Computed values

crystal & space group & case & functional & remark & average volume per atom [Å^3/atom] & experiment \\
\hline
ReSnTe$_{4}$ & P3m1, No. 156 & - & rev-vdW-DF2 & - & 28.3 & - \\
W$_{3}$ZrS$_{4}$Se$_{4}$ & P-6m2, No. 187 & - & GFN1-xTB (tight binding) & doubtful: it relaxed to a cell whose proportions differ from the given one's by over 8% & 19.0 & - \\
WMoS2Se2 & P-6m2 & +1.5% biaxial strain in the (0001) plane & PBE+D3(BJ) & - & 18.9 & - \\
MnV$_{2}$O$_{6}$ & C2/m, No. 12 & at 16 GPa & LDA & - & 9.3 & - \\
orthorhombic ZnSnN2 & Pna21 & - & SevenNet-l3i5 (machine-learned potential) & - & 14.0 & - \\
GaVC2 & P63mc, no. 186 & - & r²SCAN+rVV10 & - & 11.9 & - \\
NbSiC2 & P3m1 & - & r2SCAN & - & 12.3 & - \\
Nb$_{7}$Co$_{6}$ & R-3m, No. 166 & - & r2SCAN & - & 14.3 & - \\
ScIn$_{3}$O$_{6}$ & P-3m1, No. 164 & +0.8% uniaxial strain along [11-20] & PBE & - & 13.7 & - \\
ZrGeO$_{4}$ & P4/nbm, No. 125 & - & PBE & - & 10.7 & ZrGeO4 (I41/a): volume = 10.41 Å³/atom (diffraction) \\
Nb$_{2}$CAs MAX phase & - & +2.4% biaxial strain in the (0001) plane & PBEsol & - & 14.4 & - \\
HfSi$_{2}$O$_{6}$ & C222, No. 21 & - & PBEsol & - & 16.9 & - \\